compound, space group, case, functional, volume per atom [Å3/atom], measured
CuAuO(SeO3), P2_1/c, -, r²SCAN+rVV10, 13.6, -
barium calcium magnesium silicide Ba2CaMgSi2, Pmc2_1, -, r²SCAN, 30.5, -
Nb2SiO7, C2, -, r²SCAN+rVV10, 12.2, -
strontium sulfide Sr2S, P-3m1, NSP calculation, r²SCAN, 37.2, -
Ni9Ge, P4/mmm, -, r²SCAN, 10.7, -
K5HfO3N, Pbca, -, r²SCAN+rVV10, 20.7, -
Hf-Mn-Zn compound HfMnZn2, P3m1, -, r²SCAN, 15.8, -
Ta-Ru-Au compound Ta2RuAu, P4/mmm, -, r²SCAN, 16.8, -
La2Si2O7, C2/m, -, r²SCAN, 13.2, La2Si2O7 (P-1): volume 13.17 Å³/atom (diffraction)
scandium fluoride, P-3m1, -, r²SCAN, 11.9, "ScF3 (Pm-3m): volume 16.15 Å³/atom (300 K, diffraction)"
strontium ruthenium oxide SrRu2O4, Cmmm, -, r²SCAN, 14.7, -
manganese gallium tin silicide Mn2Ga2Sn3Si2, I4/mmm, -, GGA-PBEsol, 17.8, -